Simulation summary

When BeB2 (space group P-3m1) is calculated with DFT-r2SCAN, the volume is 7.3 Å³/atom.
We ran DFT-r2SCAN on L10 MnIr (space group P4/mmm) and found that its shear modulus is 151 GPa and its Young's modulus is 369 GPa.
We ran DFT-r2SCAN on a (201)-oriented surface of Co₂NiPt₃ intermetallic (space group P2₁/m, No. 11) and found that its surface energy is 1.78 J/m2.
We ran DFT-r2SCAN on RbBaTa2Nb3O9 (space group P4mm) and found that its shear modulus is 122 GPa.
When KLiBaCaH₆ (space group F4̄3m, No. 216) is calculated with DFT-r2SCAN, the volume is 15.0 Å³/atom.
We ran an optimally tuned hybrid (PBE-based, with a spin-orbit correction) on Cs₄SnTe₃Se (space group Pnma, No. 62) and found that its theoretical excess of the least direct gap over the band gap, by the optimally tuned hybrid is 0.00 eV.
When a neutral Va_{Ti} center in zirconium titanium oxide (Zr₅Ti₇O₂₄) (space group Pc, No. 7) is calculated with DFT-r2SCAN, the change of the net moment by a vacancy is 0.00 μB.
We ran DFT-r2SCAN on IrTe (space group P63/mmc) and found that its magnetic moment is 0.00 μB/atom.
When sodium barium calcium phosphide (Na₃Ba₂₄Ca₄₆P₄₇) (space group P31m, No. 157) is calculated with DFT-r2SCAN, the volume is 30.9 Å³/atom.
When a (0001)-oriented surface of thorium copper gallium silicide (Th₂CuGa₂Si₃) (space group P3m1, No. 156) is calculated with DFT-r2SCAN (remark: on the second side of (0001), next to Ga and Si), the energy of H2's fragments side by side in r2SCAN is 0.07 eV.
When BiInS3 (space group P21/m) is calculated with DFT-HSE06, the theoretical band gap is 1.96 eV. When BiInS3 (Pnma) is measured, the band gap is 1.3 eV (film, 500 nm, optical absorption).
When beryllium manganese nitride (Be₂MnN₂) (space group P3̄m1, No. 164) is calculated with DFT-r2SCAN, the shear modulus is 115 GPa and the Young's modulus is 290 GPa.
When a (51̄4̄2)-oriented surface of Ba₃Pb₆Te₂Se₇ (space group P3̄1m, No. 162) is calculated with r2SCAN+rVV10, the surface energy is 0.45 J/m2.
We ran DFT-r2SCAN on Sr₇Ru₁₂O₃₆(O₂)₂ (space group P1̄, No. 2) and found that its magnetic moment is 0.00 μB/atom.
We ran r2SCAN+rVV10 on magnesium oxide (MgO) and found that its volume is 9.2 Å³/atom. As measured, MgO (Fm-3m) has a volume of 9.34 Å³/atom (296 K, diffraction).
When NiPdTe₂Se₂ (space group Pm, No. 6) is calculated with r2SCAN+rVV10, the volume is 21.1 Å³/atom.
We ran r2SCAN+rVV10, against HSE06's band edges on an Al_{Sn} center in Mg₂SnSiN₄ (space group Pc, No. 7) and found that its defect's acceptor level, above the valence-band top is 0.93 eV and its defect's deepest level, from the nearer band edge is 0.93 eV.
When silicon monoselenide (SiSe) (space group Cmc2₁, No. 36) is calculated with r2SCAN+rVV10, the formation energy is -0.33 eV/atom.
We ran r2SCAN+rVV10 on a neutral Va_{Cu} center in CsThCuPo₃ (space group Cmcm, No. 63) and found that its change of the net moment by a vacancy is 0.00 μB.
When a (100)-oriented surface of Be₂SnSiAs₄ (space group I4̄, No. 82) is calculated with DFT-r2SCAN, the surface energy is 0.95 J/m2.
We ran DFT-r2SCAN on magnesium tantalum oxide (Mg₄Ta₂O₉) (space group P1, No. 1) and found that its magnetic moment is 0.00 μB/atom.
We ran DFT-r2SCAN on scandium aluminum nitride (Sc₂AlN) (space group C2/c, No. 15) (element: Al) and found that its mean binding energy of Al in the voids is -0.09 eV, its mean voltage on filling with Al is -0.03 V, its swelling on filling with Al is 5.1 %, its Al atoms taken up per formula unit is 0.33 and its energy above rivals once filled with Al is 155 meV per atom.
We ran DFT-PBEsol on La11AgAl6B60 (space group P4/mmm) (element: Al) and found that its surface energy of the lowest termination of the easiest face is 1.14 J/m², its work function of the lowest termination of the easiest face is 4.39 eV and its share of Al in the easiest face as seen from above is 75 %.
When lithium lanthanum cobalt oxide (LiLa₂CoO₆) (space group P2₁/c, No. 14) is calculated with DFT-r2SCAN, the volume is 11.1 Å³/atom.
When erbium cobalt silicide (ErCo₃Si₂) (space group P6₃/mmc, No. 194) is calculated with DFT-r2SCAN, the density is 8.44 g/cm³, the energy above competing phases is 29 meV/atom and the states at Fermi level is 0.35 per eV per atom.
When yttrium manganese boride (YMnB₂) (space group Pnma, No. 62) (double counting: fixed, kelvin: 600) is calculated with r2SCAN+DMFT at 600 K with a fixed double counting, paramagnetic, the paramagnet's gap by DMFT is 0.0 eV and the largest instantaneous local moment along one axis by DMFT is 2.27 μB.
We ran r2SCAN+rVV10 on CsHg₂AuSi₂Te₆ (space group P1̄, No. 2) and found that its formation energy is -0.24 eV/atom.
When a neutral N vacancy in ScHfN2 (space group P63/mmc) (N-rich) is calculated with DFT-r2SCAN, the formation energy is 3.86 eV.
When a (010)-oriented surface of tin iridium bromide (SnIrBr₅) (space group C2/m, No. 12) is calculated with DFT-r2SCAN, the surface energy is 0.04 J/m2.
We ran DFT-r2SCAN on yttrium nickel nitride (Y₂NiN) (space group Cmcm, No. 63) and found that its formation energy is -1.09 eV/atom.
We ran DFT-r2SCAN on Sc3Al2N2 (space group R-3m) and found that its magnetic moment is 0.00 μB/atom.
We ran DFT-r2SCAN on Na₄Ca₂GeSe₂ (space group P3̄m1, No. 164) and found that its bulk modulus is 30 GPa.